{"formula": "tetragonal BaBe2P2", "sg": "I4/mmm", "xc": "hybrid DFT (HSE06)", "computed least direct gap [eV]": 0.90}
{"formula": "tetragonal ErOs2Si2", "sg": "I4/mmm", "xc": "DFT (r2SCAN)", "volume [Å³ per atom]": 16.4, "measured": "volume = 16.31 Å³/atom (diffraction)"}
{"formula": "orthorhombic VO2", "sg": "Pca2_1", "xc": "r²SCAN+U", "largest atomic moment [μB]": 0.84, "magnetisation [T]": 0.40, "lead of parallel spins over the best other order [meV per magnetic atom]": 20.2}
{"formula": "Ca2CN", "sg": "C2/m", "xc": "DFT (r2SCAN)", "volume [Å³ per atom]": 17.7}
{"formula": "rhombohedral LiYO2", "sg": "R-3m", "xc": "hybrid DFT (HSE06)", "computed least direct gap [eV]": 6.61, "density [g/cm³]": 4.37, "measured": "LiYO2 (phase not stated): density = 4.12 g/cm³"}
{"formula": "ThNF", "sg": "Pnma", "xc": "hybrid DFT (HSE06)", "computed least direct gap [eV]": 4.53, "density [g/cm³]": 9.54, "energy above competing phases [meV/atom]": 46, "measured": "ThNF (R-3m): band gap = 3.0 eV (approximate experimental value)"}
{"formula": "orthorhombic V3GaN", "sg": "Cmcm", "xc": "DFT (r2SCAN)", "shear modulus [GPa]": 95, "Young's modulus [GPa]": 238}
{"formula": "tetragonal Rb2UO4", "sg": "I4/mmm", "xc": "r²SCAN+rVV10", "density [g/cm³]": 6.02, "energy above competing phases [meV/atom]": -97, "cohesive energy [eV/atom]": 5.60}
{"formula": "CdCl2-type CoCl2", "sg": "R-3m", "xc": "r²SCAN+U+rVV10", "largest atomic moment [μB]": 2.67, "magnetisation [T]": 0.00, "lead of parallel spins over the best other order [meV per magnetic atom]": -1, "measured": "ordered moment = 3.15 μB (for Co, 4.2 K)"}
{"formula": "rhombohedral GeAsF7", "sg": "R3m", "xc": "rev-vdW-DF2", "net magnetic moment [μB per atom]": 0.00}
{"formula": "tetragonal Cs2SnSiTe4", "sg": "I-42m", "xc": "r²SCAN+rVV10", "density [g/cm³]": 4.87, "energy above competing phases [meV/atom]": 44, "cohesive energy [eV/atom]": 3.14}
{"formula": "NaLiO", "sg": "P-43m", "xc": "hybrid DFT (HSE06)", "computed least direct gap [eV]": 4.68}
{"formula": "hexagonal Ti2N2S", "sg": "P6_3/mmc", "xc": "DFT (r2SCAN)", "formation energy [eV per atom]": -1.61}
{"formula": "YPd2Sb", "sg": "Fm-3m", "case": "(111) surface", "xc": "r²SCAN+rVV10", "work function [eV]": 4.69}
{"formula": "orthorhombic Ce3Ga11", "sg": "Immm", "xc": "DFT (PBE)", "density [g/cm³]": 7.00, "energy above competing phases [meV/atom]": 21, "cohesive energy [eV/atom]": 3.45, "states at Fermi level [per eV per atom]": 1.49}
{"formula": "rhombohedral KMgBr3", "sg": "R3m", "xc": "DFT (r2SCAN)", "volume [Å³ per atom]": 33.6}